Simulation summary

Compound, Symmetry, System, Functional, Remark, Result, measured
CdSn2GeO4, Cm, at 4.5 GPa, rev-vdW-DF2, -, calculated smallest direct gap 0.882 eV, -
NdCoGa, Pnma, -, DFT-PBE, -, volume 19.0 Å³/atom, -
lonsdaleite germanium, -, +2.4% [11-20] uniaxial strain, AM05, -, lowest optical phonon at the zone centre (negative if imaginary) 50.59 cm⁻¹, -
BaSrZr2O6, Pmm2, biaxially strained by -1.5% in the (001) plane, DFT (r2SCAN), -, strain normal to the (001) plane 1.187 %, -
Hf3ZrS8, P-4m2, -, TPSS, -, electron effective mass 0.49 m_e, -
TaGe3, Pm-3n, -, PET-OMat-S (machine-learned potential), -, formation energy 0.16 eV/atom, -
rock-salt ZrN, Fm-3m, -, revTPSS, -, volume 12.0 Å³/atom, volume = 11.99 Å³/atom (diffraction)
GaAlN2, P3m1, -, PBE+D3(BJ), -, calculated band gap 2.64 eV, -
In3GaSe4, I422, biaxially strained by +1.2% in the (110) plane, DFT-PBEsol, -, calculated band gap 0.00 eV, -
AgGaOS, P3m1, at 5 GPa, DFT-PBEsol, -, lattice constant a 3.260 Å; lattice constant c 6.696 Å; density 6.080 g/cm³; mean distance to the nearest neighbour 2.108 Å; shortest distance from Ag to its first shell of neighbours 2.278 Å; longest distance from Ag to its first shell of neighbours 2.480 Å, -
Ta2Nb2AsP3, Cm, biaxially strained by -1.2% in the (010) plane, optB88-vdW, -, "energy relative to the unstrained cell 4.639 meV/atom; mean in-plane stress, positive in tension -3.819 GPa", -
wurtzite indium nitride, P63mc, -, rev-vdW-DF2, doubtful, shear modulus (Hill average) 50.54 GPa; Young's modulus (Hill average) 133.4 GPa; elastic constant C11 197.6 GPa; elastic constant C12 97.71 GPa; elastic constant C13 77.82 GPa; elastic constant C33 211.5 GPa, "C12 = 104 GPa (298 K); InN (P63mc): C11 = 225 GPa (film, grazing-incidence inelastic x-ray scattering), C13 = 108 GPa (film, grazing-incidence inelastic x-ray scattering), C33 = 265 GPa (film, grazing-incidence inelastic x-ray scattering)"
La2NiHfO6, P4/mmm, -, DFT-PBEsol, -, density 8.084 g/cm³; mean distance to the nearest neighbour 2.095 Å; lattice constant a 3.982 Å; lattice constant c 7.913 Å; mean distance from the Ni site to its 6 nearest neighbours 1.969 Å, -
VTa2NbO8, Cmm2, biaxially strained by -1% in the (001) plane, SevenNet-0 (machine-learned potential), -, "energy relative to the unstrained cell 1.907 meV/atom; mean in-plane stress, positive in tension -2.553 GPa", -
Ni5Au3, I4/mmm, "(110)-plane biaxial strain: -3%, cell clamped out of plane", DFT-PBE, -, "density of states within about 0.2 eV of the Fermi level 1.419 states/eV per atom; spin polarisation near the Fermi level -70.03 %; largest spin moment on one atom 0.526 μB; energy relative to the unstrained cell 31.09 meV/atom; mean in-plane stress, positive in tension -13.15 GPa", -
NiAs-type titanium monoantimonide, -, +3% [0001] uniaxial strain, DFT-PBEsol, -, volume 21.4 Å³/atom, unstrained TiSb (P63/mmc): volume = 22.91 Å³/atom (diffraction)
CoNiSe2, P-3m1, -, DFT-PBE, -, volume 15.3 Å³/atom, -
Ge2Sc2Te5, P-3m1, -, PET-OMat-S (machine-learned potential), -, elastic constant C44 9.35 GPa, -
Pt2NCl, P-4m2, biaxially strained by -0.8% in the (001) plane, DFT-PBEsol, -, strain normal to the (001) plane 0.807 %, -
GaAlBAs3, P3m1, +0.8% biaxial strain in the (0001) plane, DFT (LDA), -, volume 19.5 Å³/atom, -
Y2O3, P21/m, +1.5% biaxial strain in the (010) plane, DFT (LDA), -, calculated band gap 2.65 eV, "unstrained Y2O3 (cubic, Ia-3): band gap = 5.6 eV"
hexagonal rubidium antimonide, -, -1.5% [1-100] uniaxial strain, MACE-MPA-0 (machine-learned potential), without LO-TO splitting, highest zone-center phonon 87 cm-1, -
SnSiO4, Pc, +1% [010] uniaxial strain, DFT-PBEsol, -, volume 17.4 Å³/atom, -
HfZrN2, R-3m, biaxially strained by -1.5% in the (0001) plane, DFT (r2SCAN), -, density of states within about 0.2 eV of the Fermi level 0.288 states/eV per atom; mean Fermi velocity 8.606 10⁵ m/s, -
InGa2AlO6, R3, biaxially strained by +0.5% in the (0001) plane, DFT-PBE, -, strain normal to the (0001) plane -0.347 %, -
Sb4SeTe5, P1, biaxially strained by +2% in the (100) plane, PET-OMat-S+D3(BJ) (machine-learned potential), -, "energy relative to the unstrained cell 4.006 meV/atom; mean in-plane stress, positive in tension 0.968 GPa", -
Ag3AsS3, R3c, "+3% uniaxial strain along [0001], other dimensions held", HSE06@PBE, -, calculated band gap 1.75 eV, unstrained Ag3AsS3 (R3c): band gap = 2.0 eV (approximate)
CsRbCl8, Pc, -, DFT-PBE, -, longest distance from Cs to its first shell of neighbours 4.382 Å, -
lithium nitrate (LiNO3), R-3c, +0.5% [11-20] uniaxial strain, PET-MAD-S 1.6 (machine-learned potential), -, volume 9.5 Å³/atom, -
SnGe, P63/mmc, -, DFT-PBEsol, -, density 6.687 g/cm³; mean distance to the nearest neighbour 2.876 Å; lattice constant a 3.998 Å; lattice constant c 6.863 Å; shortest distance from Sn to another atom 2.876 Å, -
GeSn7, P-43m, "ε = +1.6% along [110], all other strain components zero", optB88-vdW, -, calculated band gap 0.00 eV, -
TaMoN2, P3m1, -, optB88-vdW, -, volume 12.7 Å³/atom, -